mBEEF gives Cs₂FeCdC₆N₆ (space group Fm-3m) an average volume per atom of 19.6 Å3/atom.
mBEEF predicts that Hg₃SSe₂ (space group P3m1) has an average volume per atom of 28.5 Å3/atom.
HSE06 predicts that Ag₃SO₄F (space group P-43m) has an average volume per atom of 14.4 Å3/atom.
Experimentally, RbLaO2 (R-3m) has a volume of 19.82 Å³/atom (diffraction). revTPSS gives RbLaO₂ (space group R3m) an average volume per atom of 19.9 Å3/atom.
PBEsol gives SrAu₂In (space group R-3m) an average volume per atom of 24.5 Å3/atom.
SevenNet-0 (machine-learned potential) predicts that IrRhPt10 (space group I4/mmm) (at 1.5 GPa) has an average volume per atom of 15.4 Å3/atom.
Measurements on unstrained SiC (24-layer polytype, R3m) find a volume of 10.37 Å³/atom (diffraction). SCAN+rVV10 predicts that silicon carbide (space group Cmmm) (-0.8% biaxial strain in the (001) plane) has an average volume per atom of 14.2 Å3/atom.
Measurements on unstrained RbYS2 (R-3m) find a volume of 26.95 Å³/atom (302 K, diffraction). r²SCAN-L gives RbYS₂ (space group P6₃/mmc) (+1.5% biaxial strain in the (10-10) plane) an average volume per atom of 27.5 Å3/atom.
LDA gives AlBN2 (space group P3m1) (-0.5% biaxial strain in the (0001) plane) an average volume per atom of 7.9 Å3/atom.
LDA predicts that CsK₂InCl₆ (space group R3) has an average volume per atom of 30.9 Å3/atom.
PBEsol predicts that Ga₃AlNAs₃ (space group Pm) has an average volume per atom of 19.1 Å3/atom.
PET-OMAD-S (machine-learned potential) predicts that ordered CdTe₀.₅Se₀.₅ (space group P-4m2) has an average volume per atom of 31.1 Å3/atom.